First-principles data

Crystal	Space group	System	experiment	Method	Remark	Result
BaCuInSn	R3m	on the lattice of BaPdInSn	-	r2SCAN	-	bulk resistivity at room temperature 55.7 micro-ohm cm
NbAl5	R-3c	-	-	r2SCAN	-	volume 16.1 Å3/atom
rhombohedral KTaF6	R-3m	in the TlTaF6 lattice	-	GW (G0W0 from HSE06)	-	calculated smallest direct gap 11.62 eV
orthorhombic Ta2WNb3	Amm2	-	-	PBEsol	-	volume 17.2 Å3/atom
orthorhombic TiTa3Si2	Fmm2	-	-	HSEsol	-	softest optical mode frequency at q = 0 (negative if unstable) 117.9 cm-1
cubic Sc3GaO	Pm-3m	-	-	r2SCAN	-	lattice parameter a 4.337 Å; mass per unit volume 4.492 g/cm³; ⟨d_NN⟩ 2.348 Å
tetragonal AgH4MoNS4	I-4	-	-	vdW-DF-C09	-	calculated band-gap energy 1.18 eV
trigonal BaMnWO6	P312	-	-	CHGNet 0.3.0 (machine-learned potential)	-	G_H 28.15 GPa; Young's modulus E in the Hill approximation 74.93 GPa; elastic tensor component C11 137.9 GPa; elastic tensor component C12 70.67 GPa; elastic tensor component C13 46.95 GPa; elastic tensor component C33 87.28 GPa
tetragonal In5As4Sb	I-4m2	-	-	vdW-DF3-opt2	-	volume 30.2 Å3/atom
As2S3	Pnma	-	As2S3 (P21/c): volume 23.38 Å³/atom (diffraction)	r2SCAN+D3(BJ)	-	volume 21.9 Å3/atom
SrLaYAg	P4mm	-	-	r2SCAN	-	ΔE_f -0.09 eV atom⁻¹
tetragonal MgSc3FeCo	I4/mmm	-	-	PBEsol	-	bulk modulus B 81 GPa
orthorhombic BaCaCu4Si4N2	Cmmm	-	-	HSE06	-	calculated band-gap energy 0.00 eV
tetragonal Hf2CuH2	I4/mmm	in the Hf2PdH2 lattice	-	r2SCAN	-	⟨d_NN⟩ 2.243 Å; mean bond length between the Cu site and its 20 nearest neighbours 3.142 Å
ZnAlGaSe3Te	P1	-	-	r2SCAN	-	conduction-band effective mass 0.19 m_0
tetragonal YInN2	I-42d	in the YGaN2 lattice	-	HSE06	-	calculated band-gap energy 3.05 eV
A15 Nb3Ir	-	-	volume 16.92 Å³/atom (diffraction)	HSE06	-	volume 16.9 Å3/atom
rhombohedral LuAuF6	R-3	-	-	r2SCAN	doubtful: it relaxed to a cell whose proportions differ from the given one's by over 8%	ΔE_f -2.53 eV atom⁻¹
rhombohedral Hf2Cr3Mn	R-3m	+1.2% [11-20] uniaxial strain	-	PBEsol	-	softest optical mode frequency at q = 0 (negative if unstable) 158.1 cm-1
cubic NbPd2Sn	Fm-3m	-	-	HSE06	doubtful: it includes the strain energy of another functional's geometry	ΔE_f -0.46 eV atom⁻¹
monoclinic Sr2N2H	C2/c	-	-	HSE06	without LO-TO splitting	highest-frequency Γ mode without LO–TO splitting 1308 cm-1
orthorhombic Mg2CdZnSe4	Amm2	-	-	AM05	-	volume 26.0 Å3/atom
CsErS2	R-3m	-	-	PBEsol	-	magnetic moment 0.75 μB per atom
AgCNTe	Pnnm	-	-	r2SCAN	-	hole effective mass m_h* harmonically averaged over directions 0.477 m_0
Bi4Se3STe2	Pm	-	-	r2SCAN+D3(BJ)	-	ΔE_f -0.35 eV atom⁻¹
tetragonal NaLiTeO4	I-4	+1.6% [110] uniaxial strain	-	PET-OMAD-S (machine-learned potential)	-	E(ε) − E(0) 0.468 meV per atom; axial stress under uniaxial loading (tensile positive) 0.522 GPa
K4SeTe	R-3m	-	-	HLE16	doubtful	hole effective mass m_h* harmonically averaged over directions 4.030 m_0
tetragonal MnOsAl	P4/nmm	-1% [100] uniaxial strain	-	r2SCAN	-	density of states within about 0.2 eV of the Fermi energy 0.810 states/eV per atom; E(ε) − E(0) 1.062 meV per atom; axial stress under uniaxial loading (tensile positive) -2.916 GPa
trigonal Zn2Ga2Sn	P-3m1	in the Au2Ga2Sn lattice	-	r2SCAN	-	ρ_0λ along c 6.232 10⁻¹⁶ Ω m²
tetragonal Cd4BeS5	I-4m2	-	-	PBEsol	-	conduction-band effective mass 0.16 m_0
orthorhombic Ti4Ta4SiGe3	Amm2	(100)-plane biaxial strain: +2.4%	-	PBEsol	-	softest optical mode frequency at q = 0 (negative if unstable) -49.04 cm-1
tetragonal Rb2MgGeTe4	I-42m	+1.6% (100) biaxial strain, out-of-plane dimension fixed	-	PBEsol	doubtful	mean high-frequency relative permittivity 6.801; directionally averaged long-wavelength refractive index 2.608